First-principles data

CsK$_3$Se$_6$ in Cm, with the lattice vectors of CsRb$_3$Se$_6$ / HSE06@PBE / theoretical smallest direct gap: 1.614 eV
LiAsF$_4$ in Cmmm, under 8 GPa pressure / PBEsol / theoretical smallest direct gap: 3.292 eV
Ga4PAs3 in Pm, at 2 GPa / PBEsol+D3 / theoretical smallest direct gap: 0.846 eV [measured: Ga4PAs3 (alloy, F-43m): band gap 1.72 eV (film, photoluminescence)]
ZnHgTe$_2$ in P$\bar{4}$m2, (001) biaxial strain, ε = +1% / WC (remark: doubtful: the gap is so narrow that the bands may be crossed or inverted) / theoretical smallest direct gap: 0.116 eV
In$_4$As$_3$P in P$\bar{4}$3m / HSE06 / theoretical smallest direct gap: 0.378 eV
HfSiO$_4$ in Cmmm / GW (G0W0 from PBE) / theoretical smallest direct gap: 3.669 eV
smithsonite (ZnCO$_3$) in R$\bar{3}$c, under 15 GPa pressure / HSE06@PBE / theoretical smallest direct gap: 7.035 eV
GeSiC2 in P-6m2, +1% uniaxial strain along [0001], other dimensions held / HSE06@PBE / theoretical smallest direct gap: 2.339 eV
MnReS4 in P-1, -1.5% uniaxial strain along [001] / PBE / theoretical smallest direct gap: 0.742 eV
Hg2Zn2Se2TeS in P3m1 / r2SCANh (remark: doubtful: the k-mesh, or the interpolation on it, may be too coarse) / theoretical smallest direct gap: 0.237 eV
Zn$_3$S$_2$Se in C222, uniaxial strain ∥ [010]: +2.4%, transverse dimensions constant / PW91 / theoretical smallest direct gap: 0.874 eV
Pb$_2$SSe in R$\bar{3}$m / B3LYP / theoretical smallest direct gap: 1.458 eV [measured: PbS0.5Se0.5 (alloy, Fm-3m): band gap 0.33 eV (300 K)]
TiO2 in P42/mnm, on the lattice of GeO2 / HSE06 / theoretical smallest direct gap: 3.418 eV [measured: unstrained TiO2 (rutile, P42/mnm): smallest direct gap 3.2 eV]
Li$_2$TaNbO$_6$ in R3, (0001) biaxial strain, ε = +2% / GLLB-SC / theoretical smallest direct gap: 5.968 eV
KLaHf$_2$O$_6$ in Amm2 / LAK / theoretical smallest direct gap: 4.613 eV
ilmenite NaSbO$_3$ in R$\bar{3}$, (0001) biaxial strain, ε = -0.5% / HSE06 / theoretical smallest direct gap: 4.736 eV [measured: unstrained NaSbO3 (ilmenite, R-3): band gap 3.6 eV]
HfGe3O8 in Cmmm, -2.4% biaxial strain in the (001) plane / r2SCAN / theoretical smallest direct gap: 2.899 eV
W$_4$S$_3$Se$_5$ in Cm, under uniaxial strain of -3% in the [010] direction / LDA / theoretical smallest direct gap: 1.145 eV
AlN in F-43m, +1.6% uniaxial strain along [111] / PBE0 / theoretical smallest direct gap: 6.269 eV [measured: AlN (F-43m): smallest direct gap 5.93 eV (film, spectroscopic ellipsometry)]
SnBiSbSe$_4$, two-dimensional (2D) nanosheet / HSE06@PBE / theoretical smallest direct gap: 1.016 eV
AgTlI$_2$ in I4/mcm, (001) biaxial strain, ε = +1% / HSE06@PBE / theoretical smallest direct gap: 1.787 eV
4H-SiC, (0001) biaxial strain, ε = -2.4% / GW (G0W0 from PBE) / theoretical smallest direct gap: 4.189 eV [measured: unstrained SiC (cubic, F-43m): smallest direct gap 6.0 eV (300 K)]
Ga$_6$AlP$_7$ in R3m / PBE / theoretical smallest direct gap: 1.611 eV
ScInN$_2$ in R$\bar{3}$m, (0001) biaxial strain, ε = -2% / GW (G0W0 from PBE) / theoretical smallest direct gap: 3.164 eV